1. monoclinic Cd5ZnS2Te4 [Cm], +3% biaxial strain in the (001) plane, other dimensions held: HSE06 calculated electronic band gap 1.22 eV
2. triclinic C10H8Cl2F2N2Pt [P-1]: rVV10 cell volume per atom 11.6 A^3/atom [observed: volume = 11.95 Å³/atom (150 K, diffraction)]
3. orthorhombic CN [Pnnm], at 4 GPa: TASK mh* (harmonic average over directions) 0.535 m₀
4. tetragonal BeHg4Te5 [I-4], +2.4% biaxial strain in the (001) plane: r²SCAN strain along the (001) plane normal -3.020 %
5. orthorhombic MnIr2 [Cmcm]: SevenNet-0 (machine-learned potential) (remark: not the ground state) formation energy per atom -0.13 eV atom⁻¹
6. tetragonal BaCoSn3 [I4mm]: SevenNet-l3i5 (machine-learned potential) modulus of rigidity (Hill average) 16.78 GPa, Hill-averaged Young's modulus 45.95 GPa, C11 81.02 GPa, C12 40.27 GPa, C13 49.80 GPa, C33 88.38 GPa
7. tetragonal CdSn3O4 [I4mm]: r2SCAN+D3(BJ) cell volume per atom 16.5 A^3/atom
8. Co2Si-type distrontium germanide: PBEsol mh* (harmonic average over directions) 0.191 m₀
9. monoclinic MnAg2 [C2/m], +1% biaxial strain in the (010) plane: PET-OMat-S (machine-learned potential) cell volume per atom 17.1 A^3/atom
10. monoclinic Co2Pt2Cu3 [C2/m]: HSE06 cell volume per atom 13.3 A^3/atom
11. rhombohedral AgIn [R-3m]: PBEsol+D3(BJ) density of electronic states g(E) within roughly 0.2 eV on either side of the Fermi level 0.371 states/eV per atom, ⟨vF⟩ 11.47 10⁵ m/s
12. monoclinic Tl4HClBr2 [P2/m]: PBEsol mh* (harmonic average over directions) 0.464 m₀, modulus of rigidity (Hill average) 6.57 GPa, Hill-averaged Young's modulus 17.74 GPa, νH 0.349, longitudinal sound velocity vl (polycrystalline) 2.008 km/s
13. orthorhombic PbClI [Pnma]: r2SCAN+rVV10 (remark: doubtful: two programs disagree under rev-vdW-DF2) unit cell dimension a 8.146 Å
14. Ga4BPAs4 [Imm2]: GFN1-xTB (tight binding) cell volume per atom 21.3 A^3/atom
15. FeCo2Rh [Pnma]: HSE06 (remark: doubtful: it relaxed to a cell whose proportions differ from the given one's by over 8%) calculated electronic band gap 0.00 eV
16. Co4Cu3 [I4/mmm]: r²SCAN C13 151.6 GPa, C33 216.8 GPa, C44 119.9 GPa, highest spin magnetic moment among all atomic sites 1.902 μ_B, νH 0.313, longitudinal sound velocity vl (polycrystalline) 5.600 km/s